MgHfBi (space group P4/nmm) | r²SCAN | volume: 24 Å^3/atom
Ag$_2$Cu$_2$BiSb (space group P$\bar{4}$m2) | LDA | volume: 19 Å^3/atom
Cd2Zn3Se5 (space group R3m) | MACE-MPA-0 (machine-learned potential) | volume: 26 Å^3/atom
Al$_3$GaSnSb$_2$Te (space group Cm) | HSE06 | volume: 30 Å^3/atom
ordered In$_{0.25}$Al$_{0.75}$P$_{0.5}$Sb$_{0.5}$ (space group R3m), +1.5% biaxial strain in the (0001) plane | PBEsol+D3(BJ)+SOC | volume: 26 Å^3/atom
Sc$_4$Au$_3$In (space group R$\bar{3}$m) | HSE06 | volume: 20 Å^3/atom
ordered MgSe$_{0.5}$Te$_{0.5}$ (space group R3m) | rMS-RPBEl | volume: 31 Å^3/atom
MoSnS$_2$Se$_2$ (space group P$\bar{6}$m2) | rVV10 (remark: doubtful: it relaxed to a cell whose proportions differ from the given one's by over 8%) | volume: 22 Å^3/atom
TiVMo$_2$O$_6$ (space group R3) | CHGNet 0.3.0 (machine-learned potential) (remark: doubtful: it relaxed to a cell whose proportions differ from the given one's by over 8%) | volume: 12 Å^3/atom
ordered Cd$_{0.5}$Zn$_{0.5}$S$_{0.75}$Se$_{0.25}$ (space group Amm2) | PET-OMAD-S (machine-learned potential) | volume: 23 Å^3/atom
ordered InP$_{0.5}$As$_{0.25}$Sb$_{0.25}$ (space group P3m1) | PET-OMat-S (machine-learned potential) | volume: 30 Å^3/atom
MgCd2Hg2Se5 (space group Imm2) | r²SCAN | volume: 29 Å^3/atom
Au2MgSiTe4 (space group #82) | LDA | volume: 29 Å^3/atom
SiCl3 (space group R-3) | LDA | volume: 26 Å^3/atom
Zr$_6$Ni$_2$ON (space group C2/m) | PBEsol | volume: 16 Å^3/atom
ZrAl$_2$Si$_2$ (space group P$\bar{3}$m1) | LAK | volume: 18 Å^3/atom
RbPbTlBr$_6$ (space group P312) | PET-OMAD-S (machine-learned potential) | volume: 39 Å^3/atom
GeO (space group P4/nmm) | r2SCAN+rVV10 | volume: 14 Å^3/atom
AlSiCN (space group P3m1), +1.5% biaxial strain in the (11-20) plane | PET-OMAD-S+D3(BJ) (machine-learned potential) | volume: 10 Å^3/atom
Fr$_3$At$_2$IBr$_3$Cl$_3$ (space group Cm) | r²SCAN | volume: 41 Å^3/atom
YHfAu$_2$Ge$_2$ (space group P$\bar{3}$m1) | PBEsol | volume: 19 Å^3/atom
Cu$_2$ZnSiO$_4$ (space group C2/m) | BEEF-vdW | volume: 11 Å^3/atom
Hf3TaN3 (space group R3m) | r2SCAN+D3(BJ)-ATM | volume: 13 Å^3/atom
ordered Mg$_{0.25}$Hg$_{0.125}$Zn$_{0.625}$Se (space group P3m1), +3% uniaxial strain along [11-20] | SevenNet-0 (machine-learned potential) | volume: 26 Å^3/atom
Li$_4$CuPBrCl (space group Imm2) | r²SCAN | volume: 21 Å^3/atom
delafossite CuInO2 (space group R-3m) | r2SCAN+rVV10 | volume: 14 Å^3/atom [experimental value: volume = 13.60 Å³/atom (diffraction)]
ordered Mg$_{0.5}$Hg$_{0.5}$S (space group Cm) | PBEsol | volume: 22 Å^3/atom
PtPdSe$_4$ (space group C2/m), -1.5% biaxial strain in the (100) plane | HSE06+D3(BJ) | volume: 19 Å^3/atom
LuCu$_4$In (space group F$\bar{4}$3m), +2.4% biaxial strain in the (001) plane | PBEsol | volume: 15 Å^3/atom
YPd$_2$Al (space group P6$_3$/mmc), at 9 GPa | PBEsol | volume: 17 Å^3/atom
TaIr$_7$ (space group Fm$\bar{3}$m) | HSEsol | volume: 14 Å^3/atom
Ca$_2$MgTe$_3$ (space group Immm) | HSE06 | volume: 30 Å^3/atom